DFT results

Task: estimate the r²SCAN+U result for Zn3MnO4 (P3m1).
Answer: formation energy from the elements -1.77 eV/atom

Task: estimate the r2SCAN result for Sr2RhCd (P2_1/m).
Answer: formation energy from the elements -0.30 eV/atom

Task: estimate the r2SCAN result for Na2LiP7 (P-1).
Answer: formation energy from the elements -0.39 eV/atom

Task: estimate the r2SCAN result for GeAsPo3 (P21/m).
Answer: formation energy from the elements 0.12 eV/atom

Task: estimate the r2SCAN result for SrCaTa3NbSi8O28 (P1).
Answer: formation energy from the elements -3.08 eV/atom

Q: What does r2SCAN give for Zn(OH)2·H2O (P1)?
A: The formation energy from the elements is -1.16 eV/atom.

Experimentally, TeO2 (P41212) has a formation enthalpy of -78 kcal/mol, or -1.13 eV/atom (298 K).
Task: estimate the HSE06+D3 result for tellurium dioxide (TeO2) (Fdd2).
Answer: formation energy from the elements -0.96 eV/atom

Q: What does r2SCAN give for TlInF6 (Pmn2_1)?
A: The formation energy from the elements is -2.39 eV/atom.

As measured, P2S3 (phase not stated) has a formation enthalpy of -19.2 kcal/mol (298 K).
Task: estimate the r²SCAN+rVV10 result for diphosphorus trisulfide (P2S3) (Pnn2).
Answer: formation energy from the elements -0.18 eV/atom

Task: estimate the r2SCAN result for LaBe2C2 (P4/mbm).
Answer: formation energy from the elements -0.08 eV/atom

Q: What does HSE06 give for CuAlSi2P4 (Pc)?
A: The formation energy from the elements is -0.39 eV/atom.

Task: estimate the r2SCAN result for K6NaMg7H8F13 (Cm).
Answer: formation energy from the elements -2.35 eV/atom

Q: What does r2SCAN give for Ge3NbN5 (P-3m1)?
A: The formation energy from the elements is -0.34 eV/atom.

Task: estimate the r2SCAN result for Fe3Ni (P4/mmm).
Answer: formation energy from the elements -0.04 eV/atom

Task: estimate the r2SCAN result for KVWO6 (Pnma).
Answer: formation energy from the elements -2.44 eV/atom

Q: What does r²SCAN+rVV10 give for Cd2AsBr (I-42d)?
A: The formation energy from the elements is -0.44 eV/atom.

Task: estimate the r²SCANh result for Rb2ZnAlAs2I (I-4m2).
Answer: formation energy from the elements -0.94 eV/atom

Task: estimate the r2SCAN result for AgCdVO4 (Pnma).
Answer: formation energy from the elements -1.76 eV/atom

Q: What does r2SCAN give for La2BiHfO4 (P4/mmm)?
A: The formation energy from the elements is -3.10 eV/atom.

Q: What does r²SCAN+rVV10 give for CdBiSb (P1)?
A: The formation energy from the elements is 0.06 eV/atom.

Q: What does r²SCAN+rVV10 give for BaGe2Te5 (I-42d)?
A: The formation energy from the elements is -0.52 eV/atom.

Task: estimate the r²SCAN+rVV10 result for HgZnSn2P4 (I-42m).
Answer: formation energy from the elements -0.13 eV/atom

Q: What does r²SCAN+rVV10 give for Nb3Ir4In2Sb3 (P-43m)?
A: The formation energy from the elements is -0.53 eV/atom.

Task: estimate the r²SCAN+rVV10 result for PrAuO2 (R-3m).
Answer: formation energy from the elements -2.26 eV/atom

Q: What does r²SCAN+U give for Cd2NiO4 (C2/m)?
A: The formation energy from the elements is -1.03 eV/atom.

As measured, TlS (I4/mcm) has a formation enthalpy of -52.72 kJ/mol, or -0.2732 eV/atom (298 K).
Q: What does r²SCAN+rVV10 give for tetragonal TlS (I4/mcm)?
A: The formation energy from the elements is -0.33 eV/atom.

Task: estimate the r²SCAN+rVV10 result for GaAlSb2 (R3m).
Answer: formation energy from the elements -0.22 eV/atom

In the lab, Cu2Se (P21/c) shows a formation enthalpy of -65.7 kJ/mol, or -0.227 eV/atom (powder, 298.15 K, EMF).
Task: estimate the r²SCAN+rVV10 result for copper(I) selenide (Cu2Se) (Pca2_1).
Answer: formation energy from the elements -0.12 eV/atom

Q: What does optB86b-vdW give for W2SiS6 (P-3m1)?
A: The formation energy from the elements is -0.79 eV/atom.

Task: estimate the r2SCAN result for CrTiNbO6 (P312).
Answer: formation energy from the elements -2.88 eV/atom

Task: estimate the r2SCAN result for BaLa2Si2S2 (R-3m).
Answer: formation energy from the elements -1.70 eV/atom

Task: estimate the r²SCAN+rVV10 result for Ti(TeO3)2 (P2_1/c).
Answer: formation energy from the elements -1.86 eV/atom